Calculations on indium mononitride (F-43m) (+2% uniaxial strain along [111]) with PBEsol yield an average volume per atom of 15.6 Å³/atom. As measured, unstrained InN (P63mc) has a volume of 15.39 Å³/atom (diffraction).
With CHGNet 0.3.0 (machine-learned potential), we obtain for a 2D form of ordered In0.5Ga0.5S (+1.5% biaxial strain in its plane) a strain energy per atom of 1.869 meV per atom and an average in-plane stress (tensile positive) of 0.644 N/m.
With PBEsol, we obtain for Co2Cu (I4/mcm) an E_f of 0.43 eV per atom.
With PBE, we obtain for ordered Ta0.5Nb0.5Sb (Imm2) (-1.6% biaxial strain in the (100) plane) a theoretical bandgap of 0.00 eV.
Calculations on CaF2-type platinum dialuminide (on the lattice of PtGa2) with r2SCAN (remark: without LO-TO splitting) yield a highest phonon wavenumber at q = 0 (without LO–TO splitting) of 289 cm⁻¹.
Calculations on Ce3ZrO8 (C2/c) (+3.6% biaxial strain in the (010) plane) with PBE+rVV10L yield a theoretical bandgap of 1.73 eV.
Calculations on zirconium(IV) molybdate (P-3m1) (-1.5% biaxial strain in the (0001) plane) with PBE+D3(BJ) (remark: without LO-TO splitting) yield a highest phonon wavenumber at q = 0 (without LO–TO splitting) of 999 cm⁻¹.
Calculations on GeBi2SeTe3 (Imm2) with PBEsol yield an E_f of -0.08 eV per atom.
Calculations on Fe2Co3Ni2 (I4mm) (+2.4% uniaxial strain along [110]) with PBE yield an average volume per atom of 11.2 Å³/atom.
With PBEsol, we obtain for Li4TaCo3O8 (R-3m) an average volume per atom of 9.0 Å³/atom.
Calculations on HfZrTiN3 (P3m1) (-2% uniaxial strain along [0001]) with PBEsol yield an average volume per atom of 10.8 Å³/atom.
With PBEsol, we obtain for BaHgF2Cl2 (R-3m) an E_f of -1.92 eV per atom.
Calculations on NbZrO4 (P-4m2) with MACE-MPA-0 (machine-learned potential) yield an average volume per atom of 11.3 Å³/atom.
Calculations on AuSbTe2O8 (P2) with HSE06@PBE yield a theoretical lowest direct band-gap energy E_dir of 1.648 eV.
With PBEsol, we obtain for GeZrO4 (Cmmm) (-1% uniaxial strain along [010]) a strain energy per atom of 1.798 meV per atom and a tension-positive uniaxial stress of -4.799 GPa.
With PBEsol, we obtain for CoNiAl2 (Pmn21) an E_f of -0.48 eV per atom.
Calculations on copper(II) aluminate spinel with LDA yield a net magnetization of 0.14 μ_B/atom.
Calculations on wurtzite aluminium nitride with BLYP yield a bulk modulus K of 181 GPa. Experiment gives it a bulk modulus of 208 GPa (wurtzite).
Calculations on Ga3ScO6 (R-3) with MACE-MPA-0+D3(BJ) (machine-learned potential) yield an E_f of -2.47 eV per atom.
With PET-OMat-S (machine-learned potential), we obtain for ZrNbTa2Si4 (Pmmm) an average volume per atom of 16.4 Å³/atom.
Calculations on ordered Sn0.5Ge0.5N (Ima2) (+1.5% biaxial strain in the (001) plane, other dimensions held) with HSE06@PBE yield a theoretical bandgap of 1.25 eV.
Calculations on In4SbP3 (P-43m) with r2SCAN yield an average volume per atom of 27.8 Å³/atom.
With PBE, we obtain for 2H-Si0.5Ge0.5 (-0.8% biaxial strain in the (0001) plane) (remark: without LO-TO splitting) a highest phonon wavenumber at q = 0 (without LO–TO splitting) of 405 cm⁻¹. In the lab, Si0.5Ge0.5 (diamond-type random alloy, Fd-3m) shows a highest zone-centre phonon of 490 cm⁻¹ (film, 300 K, Raman scattering).
With r2SCAN, we obtain for PtPdGeSi (Pmc21) (+1.6% uniaxial strain along [001]) a mean density of states in a window of roughly ±0.2 eV centred on E_F of 0.233 states/eV per atom, a strain energy per atom of 2.168 meV per atom and a tension-positive uniaxial stress of 2.643 GPa.
Calculations on ScCu2AlO4 (P2/m) with PBE yield an effective mass of electrons of 0.74 m_e.
Calculations on a 2D form of CdPSe3 (+1% biaxial strain in its plane) with PBEsol yield a theoretical bandgap of 1.30 eV.
With PBEsol, we obtain for BaPbZr2O6 (Pmm2) (-1.6% uniaxial strain along [001]) an average volume per atom of 14.5 Å³/atom.
With HSE03, we obtain for CdMg3STe3 (Pmm2) a theoretical bandgap of 1.98 eV.
Calculations on Bi2RuFeO6 (R3) with PBE yield an a of 5.661 Å, a length of lattice vector c of 13.89 Å, a crystal density of 8.671 g/cm³ and a mean distance to the closest neighbouring atom of 2.089 Å.
With PBEsol, we obtain for Fe2GaP (P21) (+1.5% biaxial strain in the (001) plane) an a of 4.572 Å, a b of 4.556 Å, a length of lattice vector c of 4.451 Å, a crystal density of 7.623 g/cm³, a mean distance to the closest neighbouring atom of 2.245 Å and a smallest first-neighbour distance of gallium of 2.378 Å.
Calculations on W6PdZn (P4/mmm) (-1.6% uniaxial strain along [110]) with PBE yield a mean density of states in a window of roughly ±0.2 eV centred on E_F of 0.623 states/eV per atom, a strain energy per atom of 2.405 meV per atom and a tension-positive uniaxial stress of -2.830 GPa.
With PBE+D3(BJ), we obtain for VWN2Se2 (P4/mmm) (-3% biaxial strain in the (001) plane) a lattice strain Δd/d_0 of the (001) planes of 1.718 %.